{"formula": "Lu6P3As2Bi", "sg": "No. 12", "xc": "r2SCAN meta-GGA", "calculated band gap [eV]": 0.0}
{"formula": "Ta2Sn3S6Se4", "sg": "P3m1", "xc": "HSE06 hybrid DFT", "calculated band gap [eV]": 0.0}
{"formula": "MnCu3Zn4", "sg": "P4/mmm", "xc": "PBEsol+DMFT", "calculated band gap [eV]": 0.0}
{"formula": "Sc3Au2Zn2In2", "sg": "No. 8", "xc": "r2SCAN+SOC", "calculated band gap [eV]": 0.0}
{"formula": "SrMnAlIn2", "sg": "No. 123", "xc": "HSE06 hybrid DFT", "remark": "not the ground state; doubtful", "calculated band gap [eV]": 0.0}
{"formula": "Mn3NiAl4", "sg": "No. 12", "xc": "DFT (PBEsol)", "calculated band gap [eV]": 0.0}
{"formula": "MgBe4SSe4", "sg": "No. 160", "xc": "PBE0", "calculated band gap [eV]": 3.8}
{"formula": "SnPbGe4Si10", "sg": "No. 38", "case": "biaxial ε∥ = +0.75%, (010) plane", "xc": "GFN1-xTB (tight binding)", "calculated band gap [eV]": 0.0}
{"formula": "PtAuNiGa", "sg": "P4/nmm", "xc": "HISS", "calculated band gap [eV]": 0.0}
{"formula": "MoVPt2Se8", "sg": "No. 10", "xc": "GAM", "calculated band gap [eV]": 0.0}
{"formula": "Mg2CdSn2S5", "sg": "R3m", "xc": "HSE06 hybrid DFT", "calculated band gap [eV]": 0.8}
{"formula": "Fe3CoPd2Ni6", "sg": "No. 99", "xc": "HSE06 hybrid DFT", "calculated band gap [eV]": 0.0}
{"formula": "C8H6As2O2Te4", "sg": "No. 2", "case": "pressure: 1.5 GPa", "xc": "HSE03", "calculated band gap [eV]": 0.0}
{"formula": "LiSr2AgP2", "sg": "No. 38", "xc": "HSE06 hybrid DFT", "calculated band gap [eV]": 1.2}
{"formula": "pyrite-type SnO2", "xc": "TASK", "calculated band gap [eV]": 2.4, "experiment": "SnO2 (rutile, P42/mnm): band gap 3.8 eV (powder, UV-vis-NIR diffuse reflectance)"}
{"formula": "CeCu2BiO2Se2", "sg": "P4mm", "xc": "HSE06 hybrid DFT", "remark": "doubtful", "calculated band gap [eV]": 0.9}